First-principles data

Sr2ZrTiO6 (P4/mcc)
functional: MACE-MPA-0 (machine-learned potential)
highest zone-center phonon frequency of the computed cell: 826.8 cm-1
total energy with respect to the I4/m-ordered phase: 12.23 meV atom⁻¹

In2AsF (P4/nmm)
functional: DFT (PBEsol)
mean atomic volume: 22 Å³/atom

ordered CsPbCl2.5Br0.5 (Cmmm)
functional: DFT-LDA
remark: doubtful: it includes the strain energy of another functional's geometry
E_f: -1.8 eV per atom

BiSBr, 2D slab
functional: DFT (PBE)
conduction-band effective mass: 0.14 m_e

HfZr3N4 (P-6m2)
functional: PET-OMAD-S (machine-learned potential)
mean atomic volume: 12 Å³/atom

IrRhO4 (Pmn2_1), [100] axis strained uniaxially by +1.5%
functional: DFT (PBEsol)
unit-cell parameter a: 3.171 angstrom
lattice parameter b: 8.902 angstrom
unit-cell edge length c: 4.456 angstrom
crystallographic density Dx: 9.480 g/cm3
mean nearest-neighbour distance: 1.943 angstrom
shortest bond length from Rh to its first coordination sphere: 1.934 angstrom

HfSiO4 (P-6m2), ε_biax = -3% in the (0001) plane
functional: HSE06@PBE
calculated Eg: 6.2 eV
experiment: unstrained HfSiO4 (amorphous): band gap = 6.0 eV

beta-GaS
functional: PBE+D3(BJ)
mean atomic volume: 22 Å³/atom
experiment: volume = 21.57 Å³/atom (diffraction)

InAg3Au (R3m), ε_biax = -1.5% in the (0001) plane
functional: r2SCAN meta-GGA
unit-cell parameter a: 2.977 angstrom
unit-cell edge length c: 35.97 angstrom
crystallographic density Dx: 11.47 g/cm3
mean nearest-neighbour distance: 2.906 angstrom
shortest bond length from Ag to its first coordination sphere: 2.878 angstrom
longest Ag bond length in the first coordination shell: 3.047 angstrom

PbTiNAs (P3m1)
functional: DFT (PBE)
E_f: -0.4 eV per atom

cubic perovskite SnBaO3
functional: GW (G0W0@PBEsol)
calculated Eg: 2.1 eV
experiment: band gap = 3.1 eV (perovskite)

AuBr (I41/amd), at 4 GPa
functional: DFT (PBE)
unit-cell parameter a: 6.740 angstrom
crystallographic density Dx: 8.849 g/cm3
ΔV/V: -20.38 %
experiment: AuBr (I41/amd) at ambient pressure: a = 6.94, c = 9.252 Å (diffraction); AuBr (tetragonal) at ambient pressure: density = 8.2 g/cm³ (298 K)

GaIn2LuO6 (R3)
functional: MACE-MPA-0 (machine-learned potential)
lowest Γ-point phonon frequency excluding acoustic modes (imaginary reported as negative): 115.5 cm-1

MoVSe3S (P3m1), at 1 gigapascals
functional: DFT-LDA
magnetic moment: 0.1 μB/atom

ordered In0.5Al0.5N (P3m1), [1-100] axis strained by +2.25%, remaining dimensions unchanged
functional: PBE+D3(BJ)
hole effective mass (harmonic mean over directions): 0.408 m_e
elastic strain energy: 5.159 meV atom⁻¹
longitudinal stress in uniaxial tension (+) or compression (−): 5.527 GPa

Bi2CaO4 (R3m)
functional: DFT (PBE)
mean atomic volume: 18 Å³/atom

WHf (Pm-3m), ε_biax = +2.4% in the (110) plane
functional: DFT (PBEsol)
lowest Γ-point phonon frequency excluding acoustic modes (imaginary reported as negative): 145.2 cm-1

ordered Ge0.25Si0.75 (P3m1), ε_biax = -2% in the (10-10) plane
functional: DFT (PBE)
elastic strain energy: 10.62 meV atom⁻¹
average in-plane stress (tensile positive): -4.112 GPa

willemite-II Si3N4 (I-43d), ε_biax = +2% in the (001) plane
functional: GFN1-xTB (tight binding)
calculated lowest direct bandgap: 4.623 eV
experiment: unstrained Si3N4 (cubic spinel, Fd-3m): band gap = 4.8 eV (powder, soft X-ray absorption and emission spectroscopy)

ordered Hf0.5Zr0.5O2 (I4_1/a)
functional: HSEsol
calculated lowest direct bandgap: 5.966 eV

TaAlBa2O6 (Fm-3m)
functional: MACE-MPA-0+D3(BJ) (machine-learned potential)
E_f: -3.2 eV per atom

Ta2HfC3 (Immm)
functional: DFT-LDA
near-Fermi-level density of states (DOS, window half-width ≈ 0.2 eV): 0.272 states/eV per atom
GH: 235.3 GPa
Hill-averaged Young's modulus: 569.6 GPa

RuSrNO2 (P4/mmm)
functional: DFT (PBE)
crystallographic density Dx: 6.260 g/cm3
mean nearest-neighbour distance: 2.119 angstrom
unit-cell parameter a: 4.074 angstrom
unit-cell edge length c: 3.751 angstrom
⟨d⟩ from the Ru site to its 6 NNs: 1.983 angstrom

Fe5Mn (P-3m1)
functional: DFT (PBEsol)
magnetic moment: 1.9 μB/atom

V5ZrCN5 (P3m1), cell parameters taken from ZrNb5CN5
functional: r2SCAN meta-GGA
mean nearest-neighbour distance: 2.181 angstrom
⟨d⟩ from the V site to its 6 NNs: 2.201 angstrom

Sn2TiBiO6 (Fm-3m)
functional: DFT (PBEsol)
E_f: -1.5 eV per atom

GaCaLi (P-6m2), ε_biax = -2.4% in the (0001) plane
functional: r2SCAN meta-GGA
mean atomic volume: 23 Å³/atom

BaAl2SnO6 (P4/mmm)
functional: DFT (PBEsol)
mean atomic volume: 11 Å³/atom

BiSbS3 (R3m)
functional: PBE+D3(BJ)
lowest Γ-point phonon frequency excluding acoustic modes (imaginary reported as negative): 49.31 cm-1

PtHf3Si4 (Pm)
functional: r2SCAN meta-GGA
remark: doubtful: it includes the strain energy of another functional's geometry
E_f: -0.6 eV per atom

NiCoGeSi (Pmm2)
functional: rev-vdW-DF2
remark: doubtful: it relaxed to a cell whose proportions differ from the given one's by over 8%
mean atomic volume: 12 Å³/atom

CdSe (Fm-3m)
functional: r2SCAN meta-GGA
isotropic aggregate VP: 4.073 km s⁻¹
isotropic aggregate VS: 2.184 km s⁻¹
Debye temperature from elastic constants: 255.0 K
experiment: CdSe (P63mc): longitudinal speed of sound = 3.86 km/s (single crystal, 300 K, piezoelectrically active mode), Debye temperature = 180 K; CdSe (hexagonal, class 6mm, P63mc): transverse speed of sound = 1540 m/s (piezoelectrically stiffened shear mode v4D)